DFT results

| compound | symmetry | system | method | result | lab value |
|---|---|---|---|---|---|
| LaYO3 (lanthanum yttriate) | Imma | - | r²SCAN-L | calculated band-gap energy 4.0 eV | - |
| SnS | P21/m | - | rev-vdW-DF2 | Voigt–Reuss–Hill shear modulus 21.71 GPa; polycrystalline Young's modulus (Hill) 54.16 GPa; Voigt-Reuss-Hill Poisson ratio ν_VRH 0.247 | SnS (Pnma): shear modulus 23.1 GPa (at room temperature, from the speeds of sound, on a sintered polycrystal), Young's modulus 39.6 GPa (ultrasonic pulse echo), Poisson's ratio 0.251 (polycrystal, 97% dense, ultrasonic longitudinal and transverse speeds) |
| Y5LiIn4 | P4/mmm | ε = +2.4% along [100], all other strain components zero | r²SCAN | average nearest-neighbor distance 3.256 Å; shortest In–neighbor distance in the first coordination shell 3.223 Å; distance from indium to the furthest atom in its first coordination sphere 4.042 Å | - |
| Sc2Bi2Sb2S9 | Cm | - | rev-vdW-DF2 | calculated band-gap energy 1.0 eV | - |
| BaMgAu | P-62m | uniaxial strain ε = +1.5% along [11-20] | r²SCAN | ⟨ε⊥⟩ -0.822 % | - |
| BaV2SnO6 | P4/mmm | - | GGA-PBEsol | DOS within ~0.2 eV of EF 0.358 states/eV per atom; spin polarisation near the Fermi level 15.98 %; largest local spin magnetic moment μ_spin 0.244 μB | - |
| Mg5HgS4Se2 | P3m1 | (11-20) in-plane biaxial strain of -1.5% | MGGAC | calculated band-gap energy 2.2 eV | - |
| Cr2B | I4/mcm | at 3 GPa | DFT-LDA | volume 9 Å³/atom | Cr2B (I4/mcm) at ambient pressure: volume 9.67 Å³/atom (diffraction) |